Simulation summary

- SnGe3S4 (Pm), -1.2% biaxial strain in the (001) plane: DFT-HSE06 computed lowest direct band-gap energy E_dir 1.535 eV; vs measured: Ge0.75Sn0.25S (Pnma): smallest direct gap = 1.43 eV (nanostructure, diffuse reflectance)
- Ta3W5 (#229): DFT-r2SCAN intrinsic resistivity at 300 K 4.2 μΩ cm